Simulation summary

ZnAs2Te (R3m), ε_biax = -0.5% in the (0001) plane
functional: rev-vdW-DF2
hole mass (harmonic mean over directions): 0.221 m_e
energy relative to the unstrained cell: 0.454 meV/atom
mean in-plane stress, positive in tension: -0.518 GPa

ReRuIr4 (P2/m)
functional: DFT (PBEsol)
density of states within about 0.2 eV of the Fermi level: 0.769 states/eV per atom

Sn2SeTe, two-dimensional crystal
functional: vdW-DF3-opt2
electron affinity: 3.66 eV

C2H8FN4O4P (Cc)
functional: HSE06+D3(BJ)
theoretical smallest direct gap: 6.672 eV

D022 VPt3 (I4/mmm), -2.4% biaxial strain in the (001) plane
functional: DFT (PBEsol)
volume: 14.1 Å³ per atom
experimental value: unstrained VPt3 (I4/mmm): volume 14.58 Å³/atom (diffraction)

Pd5Ag2Cu2Sn3 (Imm2), under uniaxial strain of +2.4% in the [001] direction
functional: r²SCAN+rVV10+SOC
theoretical band gap: 0.00 eV

Ba2PbTe3 (P-3m1), +1% biaxial strain in the (0001) plane
functional: hybrid DFT (HSE06)
theoretical band gap: 2.22 eV

MgSc2Ir (P4/mmm), ε_biax = -0.5% in the (110) plane
functional: hybrid DFT (HSE06)
theoretical band gap: 0.00 eV

Ta3SnSi (Cmmm), keeping the Zr3SnSi lattice
functional: DFT (r2SCAN)
remark: doubtful
density of states within about 0.2 eV of the Fermi level: 0.606 states/eV per atom

C2Si3 (Imma)
functional: hybrid DFT (HSE06)
theoretical band gap: 0.00 eV

HfTaNb (P3m1)
functional: RPA@r²SCAN
remark: doubtful: it includes the strain energy of another functional's geometry
energy of formation: 0.06 eV per atom

Ni6Al (R-3)
functional: DFT (PBEsol)
volume: 10.8 Å³ per atom

orthorhombic CaZrO3, external pressure of 12 GPa
functional: evGW0@r²SCAN
theoretical band gap: 6.23 eV

CrPtNi6 (P4/mmm)
functional: PBEsol+DMFT
largest lasting moment of a d shell in the paramagnet: 1.820 μB
largest instantaneous moment of a d shell: 2.691 μB
mass enhancement of the quasiparticles: 2.194

PbGe5Se8 (C2/m)
functional: rVV10
volume: 24.6 Å³ per atom

Ti2SnN (P63/mmc), -1% biaxial strain in the (0001) plane
functional: DFT (PBEsol)
density of states within about 0.2 eV of the Fermi level: 0.749 states/eV per atom
energy relative to the unstrained cell: 1.203 meV/atom
mean in-plane stress, positive in tension: -0.559 GPa